{"compound": "Ba2Ag2SeTeH2", "space_group": "No. 99", "method": "HISS+SOC", "mean atomic volume [A^3/atom]": 23.6}
{"compound": "CdMg2SeTe2", "space_group": "No. 21", "method": "vdW-DF", "mean atomic volume [A^3/atom]": 30.6}
{"compound": "InAsO2", "space_group": "No. 166", "method": "HSE06", "mean atomic volume [A^3/atom]": 14.4}
{"compound": "potassium aurate", "space_group": "No. 63", "system": "(001) plane strained biaxially by -0.75%", "method": "PBEsol", "mean atomic volume [A^3/atom]": 19.0, "measured": "unstrained KAuO2 (Pmmm): volume 15.75 Å³/atom (diffraction)"}
{"compound": "AuAl", "space_group": "No. 194", "method": "PBEsol", "mean atomic volume [A^3/atom]": 18.1}
{"compound": "InSiO3", "space_group": "No. 162", "method": "PBEsol", "mean atomic volume [A^3/atom]": 13.5}
{"compound": "Ga3Al2P2N3", "space_group": "No. 160", "method": "PBEsol", "mean atomic volume [A^3/atom]": 14.4}
{"compound": "ruthenium", "system": "-2% axial strain in the [1-100] direction", "method": "GFN1-xTB (tight binding)", "mean atomic volume [A^3/atom]": 13.9, "measured": "unstrained Ru (P63/mmc): volume 13.57 Å³/atom (diffraction)"}
{"compound": "zinc-blende AlP", "space_group": "F-43m", "system": "+1.2% uniaxial strain along [111]", "method": "PBEsol", "mean atomic volume [A^3/atom]": 20.6}
{"compound": "CsBe4P3", "space_group": "P4/mmm", "system": "-1% uniaxial strain along [100]", "method": "GAM", "mean atomic volume [A^3/atom]": 16.8}
{"compound": "Rb2ThAu2Te4", "space_group": "No. 12", "method": "MACE-MPA-0+D3(BJ) (machine-learned potential)", "mean atomic volume [A^3/atom]": 34.2}
{"compound": "Hf4C2AsTe", "space_group": "No. 187", "method": "SevenNet-l3i5 (machine-learned potential)", "mean atomic volume [A^3/atom]": 16.8}
{"compound": "CsAsH", "space_group": "No. 2", "method": "PBEsol", "remark": "doubtful: it relaxed to a cell whose proportions differ from the given one's by over 8%", "mean atomic volume [A^3/atom]": 27.4}
{"compound": "EuLaPd2Sb2", "space_group": "No. 164", "method": "PBEsol+U", "mean atomic volume [A^3/atom]": 25.2}
{"compound": "Fr2BaPbF6", "space_group": "No. 146", "method": "PBEsol", "mean atomic volume [A^3/atom]": 23.5}
{"compound": "InAl2N3", "space_group": "No. 44", "system": "(001) plane strained biaxially by +3.6%", "method": "PET-MAD-S 1.6 (machine-learned potential)", "mean atomic volume [A^3/atom]": 12.3}
{"compound": "Ta4WRu", "space_group": "No. 123", "method": "r2SCAN", "mean atomic volume [A^3/atom]": 16.8}
{"compound": "ZnHfN2", "space_group": "No. 156", "method": "SevenNet-0 (machine-learned potential)", "mean atomic volume [A^3/atom]": 12.3}
{"compound": "BaBi2O4", "space_group": "C2/m", "system": "at 4.5 GPa", "method": "MACE-MPA-0+D3(BJ) (machine-learned potential)", "mean atomic volume [A^3/atom]": 17.5}
{"compound": "WRu4Al3", "space_group": "No. 47", "method": "SevenNet-0 (machine-learned potential)", "mean atomic volume [A^3/atom]": 14.0}
{"compound": "Ti3Bi2", "space_group": "R-3m", "method": "r2SCAN", "mean atomic volume [A^3/atom]": 21.3}
{"compound": "NaYSSe", "space_group": "No. 160", "method": "TPSS", "mean atomic volume [A^3/atom]": 24.3}
{"compound": "LaPtIn3", "space_group": "No. 107", "method": "MACE-MPA-0 (machine-learned potential)", "mean atomic volume [A^3/atom]": 25.2}
{"compound": "BaPdZn2Ga", "space_group": "No. 44", "system": "at a pressure of 2 GPa", "method": "r2SCAN", "mean atomic volume [A^3/atom]": 21.0}